Computed values

Li4Zr9N12 (space group C2/m)
functional: r2SCAN meta-GGA
K_0: 179 GPa

BaCa2Ru4Si4 (space group No. 107)
functional: r2SCAN meta-GGA
K_0: 38 GPa

CoAl3Si2O10 (space group No. 29)
functional: r2SCAN meta-GGA
K_0: 175 GPa

Os4GeSi3 (space group No. 4)
functional: r2SCAN meta-GGA
K_0: 217 GPa

SrO (strontium oxide) (space group No. 166)
functional: r2SCAN meta-GGA
K_0: 92 GPa
lab value: SrO (Fm-3m): bulk modulus = 88 GPa (ultrasonic pulse-echo)

Ni12Si3Sb (space group Im-3m)
functional: DFT (PBEsol)
K_0: 227 GPa

SrPdC4 (space group No. 191)
functional: r2SCAN meta-GGA
K_0: 96 GPa

BiPtTe (space group No. 156)
functional: r2SCAN meta-GGA
K_0: 46 GPa

MgAu2HfO4 (space group No. 13)
functional: r2SCAN meta-GGA
K_0: 135 GPa

ScZr2S (space group No. 86)
functional: r2SCAN meta-GGA
K_0: 108 GPa

SrPtZn (space group No. 194)
functional: r2SCAN meta-GGA
K_0: 65 GPa

LaAl4 (space group No. 74)
functional: r2SCAN meta-GGA
K_0: 71 GPa